Computed values

Calculations on RbBiSb [C2/m] with r²SCAN yield a net magnetic moment of 0.00 μB/atom.
With r²SCAN, we obtain for Zr₂H₃S₂ [R3m] (remark: the magnetic order is undecided) a net magnetic moment of 0.04 μB/atom.
With r2SCAN+rVV10, we obtain for Tl₃InTe₄ [I4̄2m] a net magnetic moment of 0.00 μB/atom.
Calculations on Pd₁₂O₆BrCl₁₁ [C2] with r²SCAN yield a net magnetic moment of 0.00 μB/atom.
Calculations on BaPdF₄ [I4/mcm] with r2SCAN+rVV10 yield a net magnetic moment of 0.00 μB/atom.
With HSE, we obtain for ZrPtCd₂ [F4̄3m] a net magnetic moment of 0.00 μB/atom.
With r²SCAN, we obtain for Ag₄Pd₄Au₂Po₄Te₇ [C2/m] a net magnetic moment of 0.00 μB/atom.
With r²SCAN, we obtain for Ti₃Co₂Cu₂Sb₄ [R3̄m] a net magnetic moment of 0.00 μB/atom.
Calculations on Ca₃BeO [Pm3̄m] with r²SCAN yield a net magnetic moment of 0.00 μB/atom.
Calculations on As2Te2Se [P21/c] with r2SCAN+D4 yield a net magnetic moment of 0.00 μB/atom.
Calculations on FeNi₂ [Immm] with r²SCAN yield a net magnetic moment of 1.40 μB/atom. Measurements on FeNi2 (alloy, Fm-3m) find a saturation moment per atom of 1.444 μB (2 K, SQUID).
With HSEsol, we obtain for Si6AsH3 [Cmc21] a net magnetic moment of 0.00 μB/atom.
Calculations on WC-type TaC [P-6m2] with r²SCAN yield a net magnetic moment of 0.33 μB/atom.
With r2SCAN+rVV10, we obtain for CaCo₄Sn₂Sb₁₀ [P1] a net magnetic moment of 0.00 μB/atom.
Calculations on ZrNb2 [Fd-3m] with r2SCAN+D4 (remark: the magnetic order is undecided) yield a net magnetic moment of 0.13 μB/atom.
With HSE06+D3, we obtain for CuBeAuSnTe4 [I-4] a net magnetic moment of 0.00 μB/atom.